Co3Pd2Pt3 (P3m1); TM; total magnetic moment per atom 0.94 μB per atom
Mo (Fm-3m); EAM (force field); volume 17.5 Å³ per atom [expt.: Mo (Im-3m): volume 15.59 Å³/atom (diffraction)]
IrCo4Ni2 (R3m), -2% biaxial strain in the (0001) plane; PET-OMat-S (machine-learned potential); E_strain 14.47 meV per atom; mean in-plane stress (negative in compression) -10.34 GPa
TiNbW2Al12 (Pmmm); HSE; theoretical band gap Eg 0.00 eV
Mg5S2SeTe2 (C2/m); LMBJ; theoretical band gap Eg 1.44 eV
LiAc2OsSe6 (Fm-3m); TPSS; density of electronic states g(E) within roughly 0.2 eV on either side of the Fermi level 0.969 states/eV per atom
FeB-type manganese monoboride, +1.5% uniaxial strain along [010], other dimensions held; GGA-PBEsol; average distance from each atom to its closest neighbor 1.980 Å; shortest B–neighbor distance in the first coordination shell 1.815 Å; maximum distance from B to its first-shell neighbors 1.815 Å
O1-nickel dioxide (P-3m1), -1.5% uniaxial strain along [0001]; r²SCAN+D3(BJ) (remark: doubtful); orientationally averaged effective hole mass (harmonic average) 3.396 m_0
TaNb5W4Mo2 (I4mm); MGGAC; density of electronic states g(E) within roughly 0.4 eV on either side of the Fermi level 0.729 states/eV per atom
SrFeSb2O6 (R3), on the lattice of CaFeSb2O6; GGA-PBEsol; single-crystal elastic constant C44 46.26 GPa; highest spin magnetic moment among all atomic sites 3.607 Bohr magnetons; Voigt-Reuss-Hill Poisson ratio ν_VRH 0.346; longitudinal sound velocity vl (polycrystalline) 4.254 km s⁻¹; polycrystalline shear wave velocity 2.065 km s⁻¹; θD from elastic constants 292.6 K
Ba2CdSeO6 (Fm-3m), on the lattice of Ba2MgSeO6; GGA-PBEsol; median optical transition energy E_med 8.170 eV
V5Ru3 (P4/mmm), +2.25% biaxial strain in the (001) plane, other dimensions held; r²SCAN; density of electronic states g(E) within roughly 0.2 eV on either side of the Fermi level 1.112 states/eV per atom; E_strain 23.60 meV per atom; mean in-plane stress (negative in compression) 12.11 GPa
Hf4WSe5Te5 (P3m1); r²SCAN+rVV10; volume 26.9 Å³ per atom
Cu2SiS2Te (Imm2), on the lattice of Cu2GeS2Te; r²SCAN; bulk modulus B0 63 GPa
MgTiIrAl (F-43m); PET-OMat-S (machine-learned potential); longitudinal sound velocity vl (polycrystalline) 5.497 km s⁻¹; polycrystalline shear wave velocity 2.932 km s⁻¹; θD from elastic constants 393.0 K
Ag4Cd2SiGeS8 (Pm), -2% biaxial strain in the (001) plane; GGA-PBEsol; volume 21.5 Å³ per atom
post-perovskite MgGeO3 (Cmcm), +1% biaxial strain in the (001) plane; LAK; E_strain 2.166 meV per atom; mean in-plane stress (negative in compression) 4.175 GPa
C15 HfFe2 (Fd-3m); PBEsol+DMFT; largest lasting magnetic moment of any d shell in the paramagnetic regime 0.963 Bohr magnetons; largest instantaneous d-shell magnetic moment 2.033 Bohr magnetons; m*/m_band 2.216
NbRe2Se2Te4 (P3m1); r²SCAN+rVV10; volumetric mass density 8.277 g/cc; average distance from each atom to its closest neighbor 2.667 Å; unit-cell parameter a 3.571 Å; c 20.60 Å; ⟨d⟩ from the Re site to its 6 NNs 2.687 Å
Pb2SnCdTe4 (R3m), R3m order with 10% unlike pairs; HSE; theoretical band gap Eg 0.34 eV
Cr3Hf2Ta3C8 (P2/m), +1.5% uniaxial strain along [001]; GGA-PBEsol; volume 10.4 Å³ per atom
Cs2AgAuSe2 (P-6m2); PET-MAD-S 1.6 (machine-learned potential); frequency of the lowest Γ-point optical mode (negative values denote imaginary frequencies) 34.72 cm^-1
Bi2RuAlO6 (R-3), +1% biaxial strain in the (0001) plane; r²SCAN; relative change in the (0001) interplanar spacing -0.644 %
RuPt (P4/mmm); GGA-PBEsol; frequency of the lowest Γ-point optical mode (negative values denote imaginary frequencies) 162.5 cm^-1